First-principles data

At the GGA-PBEsol level, YMn2Ga2C (space group P4/mmm) (-2% uniaxial strain along [100]) (remark: without LO-TO splitting) shows a highest phonon wavenumber at q = 0 (without LO–TO splitting) of 673 cm-1.

According to r2SCAN meta-GGA, yttrium orthoaluminate perovskite (-2.4% biaxial strain in the (001) plane) (remark: without LO-TO splitting) has a highest phonon wavenumber at q = 0 (without LO–TO splitting) of 783 cm-1.

According to vdW-DF3-opt1, AlB2 (aluminum diboride) (space group P6/mmm) (remark: without LO-TO splitting) has a highest phonon wavenumber at q = 0 (without LO–TO splitting) of 981 cm-1. When AlB2 (P6/mmm) is measured, the highest zone-centre phonon is 980 cm⁻¹ (hexagonal AlB2-type, Raman scattering).

According to HSE06 hybrid DFT, TiIrRhPt (space group Pmmm) (+1.5% uniaxial strain along [100]) (remark: without LO-TO splitting) has a highest phonon wavenumber at q = 0 (without LO–TO splitting) of 234 cm-1.

According to GGA-PBEsol, ZrNb2Si2C5 (space group P3m1) (remark: without LO-TO splitting) has a highest phonon wavenumber at q = 0 (without LO–TO splitting) of 764 cm-1.

At the PET-MAD-S 1.6 (machine-learned potential) level, hexagonal indium nitride (-1.6% uniaxial strain along [11-20]) (remark: without LO-TO splitting) shows a highest phonon wavenumber at q = 0 (without LO–TO splitting) of 575 cm-1. Experiment gives InN (F-43m) a highest zone-centre phonon of 457 cm⁻¹ (film, Raman scattering).

According to MACE-MPA-0 (machine-learned potential), SrAu2Zn2 (space group I4/mmm) (remark: without LO-TO splitting) has a highest phonon wavenumber at q = 0 (without LO–TO splitting) of 136 cm-1.

At the GGA-PBEsol level, BaZrO3 (barium zirconate) (space group C2221) (on the lattice of BaTiO3) (remark: without LO-TO splitting) shows a highest phonon wavenumber at q = 0 (without LO–TO splitting) of 962 cm-1. As measured, unstrained BaZrO3 (cubic perovskite, Pm-3m) has a highest zone-centre phonon of 516 cm⁻¹ (single crystal, infrared reflectivity with Kramers-Kronig analysis).

According to rVV10, PbHgS2 (space group Amm2) (on the lattice of PbSnS2) (remark: without LO-TO splitting) has a highest phonon wavenumber at q = 0 (without LO–TO splitting) of 197 cm-1.

According to r2SCAN meta-GGA, Ti3N (space group R-3c) (remark: without LO-TO splitting) has a highest phonon wavenumber at q = 0 (without LO–TO splitting) of 583 cm-1.

At the r2SCAN meta-GGA level, KAg2PTe4 (space group I-42m) (remark: without LO-TO splitting) shows a highest phonon wavenumber at q = 0 (without LO–TO splitting) of 332 cm-1.

According to GGA-PBEsol, Cd6Te5Se (space group Cm) (+0.75% biaxial strain in the (010) plane) (remark: without LO-TO splitting) has a highest phonon wavenumber at q = 0 (without LO–TO splitting) of 172 cm-1.